{"formula": "Cu2GaInO4", "sg": "P-3m1", "xc": "PBEsol", "remark": "without LO-TO splitting", "top zone-centre optical mode [cm⁻¹]": 724}
{"formula": "NbMo", "sg": "Cmmm", "case": "under +2.25% shear between [010] and [100]", "xc": "LDA", "remark": "without LO-TO splitting", "top zone-centre optical mode [cm⁻¹]": 257}
{"formula": "CaO3", "sg": "Pmm2", "xc": "SevenNet-0 (machine-learned potential)", "remark": "doubtful: it relaxed to a cell whose proportions differ from the given one's by over 8%; without LO-TO splitting", "top zone-centre optical mode [cm⁻¹]": 426}
{"formula": "WVF6Cl2", "sg": "Fm-3m", "xc": "PET-OMat-S (machine-learned potential)", "remark": "without LO-TO splitting", "top zone-centre optical mode [cm⁻¹]": 722}
{"formula": "AlGaAs2", "sg": "P-4m2", "case": "on the lattice of AlGaP2", "xc": "PBE", "remark": "without LO-TO splitting", "top zone-centre optical mode [cm⁻¹]": 408}
{"formula": "InGaPBi", "sg": "Pmm2", "xc": "PET-OMat-S (machine-learned potential)", "remark": "without LO-TO splitting", "top zone-centre optical mode [cm⁻¹]": 276}
{"formula": "In6Se7", "sg": "P21/m", "xc": "PET-MAD-S 1.6 (machine-learned potential)", "remark": "without LO-TO splitting", "top zone-centre optical mode [cm⁻¹]": 222}
{"formula": "WVN2", "sg": "P3m1", "xc": "MACE-MPA-0 (machine-learned potential)", "remark": "without LO-TO splitting", "top zone-centre optical mode [cm⁻¹]": 501}
{"formula": "Cd2Sn2C3", "sg": "R3m", "xc": "SevenNet-l3i5 (machine-learned potential)", "remark": "without LO-TO splitting", "top zone-centre optical mode [cm⁻¹]": 544}
{"formula": "C", "case": "sheet, +1.5% uniaxial strain along a shortest lattice vector", "xc": "LDA", "remark": "without LO-TO splitting", "top zone-centre optical mode [cm⁻¹]": 1571}
{"formula": "ordered CdSe0.5Te0.5", "sg": "P3m1", "case": "(0001) in-plane biaxial strain of +0.75%", "xc": "PBE", "remark": "without LO-TO splitting", "top zone-centre optical mode [cm⁻¹]": 163}
{"formula": "SnHfO4", "sg": "Cmmm", "xc": "PBE", "remark": "without LO-TO splitting", "top zone-centre optical mode [cm⁻¹]": 738}
{"formula": "ZrN", "sg": "P63/mmc", "case": "(10-10) in-plane biaxial strain of +0.75%", "xc": "PET-OMat-S (machine-learned potential)", "remark": "without LO-TO splitting", "top zone-centre optical mode [cm⁻¹]": 606}
{"formula": "LiSrZrNbO6", "sg": "F-43m", "xc": "SevenNet-l3i5 (machine-learned potential)", "remark": "without LO-TO splitting", "top zone-centre optical mode [cm⁻¹]": 875}
{"formula": "Sr2ZrHfO6", "sg": "P4mm", "xc": "MACE-MPA-0 (machine-learned potential)", "remark": "without LO-TO splitting", "top zone-centre optical mode [cm⁻¹]": 779}
{"formula": "Ga5AlP4As2", "sg": "Cm", "xc": "MACE-MPA-0 (machine-learned potential)", "remark": "without LO-TO splitting", "top zone-centre optical mode [cm⁻¹]": 408}
{"formula": "In3GaSb2P2", "sg": "Cmm2", "case": "at p = 4 GPa", "xc": "PET-OMAD-S (machine-learned potential)", "remark": "without LO-TO splitting", "top zone-centre optical mode [cm⁻¹]": 327}
{"formula": "MgCdHgS3", "sg": "P3m1", "xc": "PBEsol", "remark": "without LO-TO splitting", "top zone-centre optical mode [cm⁻¹]": 349}
{"formula": "ordered In0.5Al0.5Sb", "sg": "P3m1", "case": "uniaxial strain ε = +1% along [11-20]", "xc": "PET-OMAD-S (machine-learned potential)", "remark": "without LO-TO splitting", "top zone-centre optical mode [cm⁻¹]": 296}
{"formula": "InB2N2P", "sg": "P3m1", "xc": "MACE-MPA-0 (machine-learned potential)", "remark": "without LO-TO splitting", "top zone-centre optical mode [cm⁻¹]": 1060}
{"formula": "InAlO3", "sg": "R3c", "xc": "SevenNet-0 (machine-learned potential)", "remark": "without LO-TO splitting", "top zone-centre optical mode [cm⁻¹]": 649}
{"formula": "ZrNbN2", "sg": "P-6m2", "case": "(0001) in-plane biaxial strain of +1%", "xc": "MACE-MPA-0 (machine-learned potential)", "remark": "without LO-TO splitting", "top zone-centre optical mode [cm⁻¹]": 624}
{"formula": "ordered Mg0.6Zn0.4S", "sg": "I4/mmm", "xc": "r²SCAN", "remark": "without LO-TO splitting", "top zone-centre optical mode [cm⁻¹]": 335}
{"formula": "alpha-PbO", "sg": "P4/nmm", "xc": "rev-vdW-DF2", "remark": "without LO-TO splitting", "top zone-centre optical mode [cm⁻¹]": 396}
{"formula": "WZ AlAs", "xc": "GFN1-xTB (tight binding)", "remark": "without LO-TO splitting", "top zone-centre optical mode [cm⁻¹]": 343, "lab value": "AlAs (zinc blende, F-43m): highest zone-centre phonon 363 cm⁻¹ (Raman)"}
{"formula": "YNbB4", "sg": "Pmmm", "xc": "PET-OMAD-S (machine-learned potential)", "remark": "without LO-TO splitting", "top zone-centre optical mode [cm⁻¹]": 815}
{"formula": "Cd2Zn3S4Se", "sg": "R3m", "xc": "PET-OMAD-S (machine-learned potential)", "remark": "without LO-TO splitting", "top zone-centre optical mode [cm⁻¹]": 338}
{"formula": "1T-HfSe2", "case": "under +3% shear between [11-20] and [0001]", "xc": "PET-OMat-S+D3(BJ) (machine-learned potential)", "remark": "without LO-TO splitting", "top zone-centre optical mode [cm⁻¹]": 220}
{"formula": "LaH2F", "sg": "P6/mmm", "case": "+2% [11-20] uniaxial strain, lateral dimensions fixed", "xc": "PBEsol", "remark": "without LO-TO splitting", "top zone-centre optical mode [cm⁻¹]": 1100}
{"formula": "calcite CaCO3", "sg": "R-3c", "xc": "PBEsol", "remark": "without LO-TO splitting", "top zone-centre optical mode [cm⁻¹]": 1432, "lab value": "CaCO3 (calcite, R-3c): highest zone-centre phonon 1440 cm⁻¹ (powder, film, micro-Raman)"}
{"formula": "Na2PdC2", "sg": "P-3m1", "xc": "PBEsol", "remark": "without LO-TO splitting", "top zone-centre optical mode [cm⁻¹]": 1845, "lab value": "highest zone-centre phonon 1862 cm⁻¹ (powder, Raman)"}
{"formula": "HfO2", "sg": "P42/nmc", "case": "uniaxial strain ε = +2% along [001]", "xc": "PBEsol", "remark": "without LO-TO splitting", "top zone-centre optical mode [cm⁻¹]": 669, "lab value": "unstrained HfO2 (monoclinic, P21/c): highest zone-centre phonon 774 cm⁻¹ (highest Raman-active mode, Raman spectroscopy)"}